According to r2SCAN+SOC, the (010) surface of Cu2CdGeS3Te [Cm] (4.0 Å film) (remark: doubtful: it includes the strain energy of another functional's geometry) has a surface formation energy of 0.46 J m-2. According to AM05, the (010) surface of LaY2RhPd2Sn3 [Amm2] (12.9 Å film) (remark: doubtful: it includes the strain energy of another functional's geometry) has a surface formation energy of 1.37 J m-2. According to PET-OMat-S (machine-learned potential), the (11-20) surface of Ti3AsSe3 [P6_3/m, No. 176] (9.8 Å thick) has a surface formation energy of 0.88 J m-2. At the PBEsol level, the (110) surface of Y3Au2Zn [P4/mmm] (7.5 Å film) shows a surface formation energy of 1.17 J m-2. At the MS-PBEl level, the (311) surface of L12 TaIr3 [Pm-3m, No. 221] (7.0 Å thick) (remark: doubtful: it includes the strain energy of another functional's geometry) shows a surface formation energy of 3.68 J m-2. According to vdW-DF-cx, the (110) surface of KNa2P [Fm-3m, No. 225] (7.6 Å thick) (remark: doubtful: it includes the strain energy of another functional's geometry) has a surface formation energy of 0.53 J m-2. At the MACE-MPA-0 (machine-learned potential) level, the (101) surface of Ti4CuBi2 [I4/mcm, No. 140] (6.5 Å thick) shows a surface formation energy of 1.26 J m-2. At the SG4 level, the (110) surface of Ti3GaO [Cmcm, No. 63] (11.8 Å thick) (remark: doubtful: it includes the strain energy of another functional's geometry) shows a surface formation energy of 2.30 J m-2. According to EAM (force field), the (10-10) surface of Au5Cu [P-62m, No. 189] (17.0 Å thick) has a surface formation energy of 1.24 J m-2. In experiments on Fe (Im-3m), the mean surface energy is 2.475 J/m² (extrapolated to 0 K, from the liquid's surface tension). At the PBEsol level, the (11-20) surface of iron [P6/mmm, No. 191] (5.7 Å thick) (remark: doubtful) shows a surface formation energy of 2.53 J m-2. At the r²SCAN level, the (010) surface of K2Li2HfSe4 [C2/m, No. 12] (4.0 Å thick) shows a surface formation energy of 0.29 J m-2. At the HSE06 level, the (010) surface of La5RuSn2 [Pbam, No. 55] (6.2 Å thick) (remark: doubtful: it includes the strain energy of another functional's geometry) shows a surface formation energy of 0.84 J m-2. According to MACE-MPA-0 (machine-learned potential), the (10-10) surface of Ni2AuCuSn4 [P-3m1] (3.5 Å film) has a surface formation energy of 0.68 J m-2. According to LDA, the (100) surface of AgSn [I4/m, No. 87] (5.3 Å thick) (remark: doubtful: it includes the strain energy of another functional's geometry) has a surface formation energy of 0.83 J m-2. According to PET-OMAD-S (machine-learned potential), the (001) surface of Sb3Te2Se2 [C2/m] (14.3 Å film) has a surface formation energy of 0.15 J m-2. At the r2SCAN+rVV10 level, the (100) surface of TaNiP [Pnma, No. 62] (12.1 Å thick) shows a surface formation energy of 2.91 J m-2. At the GAM level, the (100) surface of ScGeTaO6 [P4_2nm, No. 102] (9.3 Å thick) (remark: doubtful: it includes the strain energy of another functional's geometry) shows a surface formation energy of 0.76 J m-2. At the EAM (force field) level, the (10-10) surface of AuAg5 [P-62m, No. 189] (4.3 Å thick) shows a surface formation energy of 1.06 J m-2. At the vdW-DF-C09 level, the (001) surface of NbV2Ga2 [C2/m, No. 12] (14.5 Å thick) (remark: doubtful: it includes the strain energy of another functional's geometry) shows a surface formation energy of 2.94 J m-2. At the PBEsol level, the (110) surface of Fe5Co3PtNi [P4mm, No. 99] (5.8 Å thick) shows a surface formation energy of 2.56 J m-2. At the PET-OMat-S+D3(BJ) (machine-learned potential) level, the (11-20) surface of lanthanum lutetium oxide [P3m1, No. 156] (7.5 Å thick) shows a surface formation energy of 1.28 J m-2. At the LDA level, the (110) surface of RhPdZnGa [P4mm, No. 99] (6.4 Å thick) (remark: doubtful: it includes the strain energy of another functional's geometry) shows a surface formation energy of 1.62 J m-2. According to r²SCAN, the (10-11) surface of MgPd6Ga8 [R-3] (11.8 Å film) has a surface formation energy of 1.30 J m-2. At the PBEsol level, the (100) surface of Y4ZnGa3 [Imm2] (4.0 Å film) shows a surface formation energy of 1.29 J m-2. At the HSE03 level, the (100) surface of Ga3NPSb [Imm2, No. 44] (3.7 Å thick) (remark: doubtful: it includes the strain energy of another functional's geometry) shows a surface formation energy of 0.37 J m-2. At the r²SCAN level, the (110) surface of V3Cr2Ru [P4/mmm, No. 123] (4.1 Å thick) shows a surface formation energy of 3.19 J m-2. At the optB88-vdW level, the (110) surface of TiIrZn2 [F-43m] (10.8 Å film) (remark: doubtful: it includes the strain energy of another functional's geometry) shows a surface formation energy of 1.66 J m-2. According to r²SCAN, the (110) surface of ordered Ta2W0.5Mo2.5 [P4/mmm, No. 123] (9.0 Å thick) has a surface formation energy of 2.97 J m-2. According to HSE06, the (110) surface of Pd8Si2P [C2/m, No. 12] (7.7 Å thick) (remark: doubtful: it includes the strain energy of another functional's geometry) has a surface formation energy of 1.44 J m-2. According to HSE06, the (001) surface of Sc3Hf2N4 [C2/m, No. 12] (13.4 Å thick) (remark: doubtful: it includes the strain energy of another functional's geometry) has a surface formation energy of 2.13 J m-2. At the PBEsol level, the (100) surface of Mg2YIn3 [Cmmm, No. 65] (4.5 Å thick) shows a surface formation energy of 0.90 J m-2. At the r²SCAN level, the (100) surface of MgCdZn4O6 [C2/m] (6.5 Å film) shows a surface formation energy of 1.03 J m-2.